Simulation summary

formula	space group	case	functional	remark	theoretical energy band gap [eV]	measured
MoWO$_6$	R3m, No. 160	at a pressure of 8 GPa	AM05	-	2.0	-
inverse Heusler GaNiFe$_2$	-	-	PBEsol+SOC	-	0.0	-
Pd$_2$NiMg$_3$	P4/mmm, No. 123	-	r2SCAN+rVV10	-	0.0	-
KIF	I4/mmm, No. 139	-	HSE06	-	2.2	-
MgCdGe2As4	I-4	+1% uniaxial strain along [100]	mBJ	-	1.1	-
lanthanum oxybromide	P4/nmm, No. 129	-	WC	-	3.7	band gap = 5.35 eV (powder, diffuse reflectance)
ilmenite cadmium metastannate	R-3, No. 148	-	HLE17	-	2.0	band gap = 3.07 eV (ilmenite)
K$_3$RbFr$_2$H$_6$	Cm, No. 8	-	HSE06	-	3.3	-
TaScC$_2$	R-3m, No. 166	-	LDA (VWN)	-	0.0	-
NbS$_2$Br$_2$	P-1, No. 2	-	rev-vdW-DF2	-	1.4	-
Ag2CdGeTe4	I-4	-	GAM	doubtful: the gap is so narrow that the bands may be crossed or inverted	0.1	-
EuAgSeF	P4/nmm	-	HSE06	doubtful	1.2	band gap = 2.11 eV (powder, diffuse reflectance spectroscopy)
AuIr$_2$La$_2$	Immm, No. 71	-	TM	-	0.0	-
M'-type yttrium tantalate	-	biaxially strained by +2% in the (100) plane, cell otherwise fixed	CAM-B3LYP	-	8.9	YTaO4 (P2/c): optical gap = 5.1 eV (at an unstated temperature, from absorption and luminescence, on a powder)
IrLiNa$_2$Br$_6$	P-3m1, No. 164	-	r²SCAN	-	2.1	-
NbTaCd$_4$N$_6$	C2, No. 5	-	HSE06	-	1.9	-
NaKCs$_2$OI$_2$	Immm, No. 71	(001) in-plane biaxial strain of +2.4%	LDA (VWN)	-	1.3	-
ScCd3AlO6	R3m	at 4 GPa	HSE06	-	2.2	-
BiSrKI$_6$	P312, No. 149	-	PBEsol	-	2.9	-
Sc5Co4Pt	P4/mmm	-	HSE06	-	0.0	-
calcium tungsten oxide	I4$_1$/a, No. 88	-	HSE06	-	5.7	-
cubic barium disilicide	-	(111) in-plane biaxial strain of -2%	LDA	-	0.0	unstrained BaSi2 (phase not stated): band gap = 1.3 eV (approximate value)
Ga$_2$InAl$_2$As$_5$	Cm, No. 8	-	HISS	-	2.0	-
ZnCd$_3$Te$_3$S	Pmm2, No. 25	-	DD-r2SCANH+SOC	-	1.4	-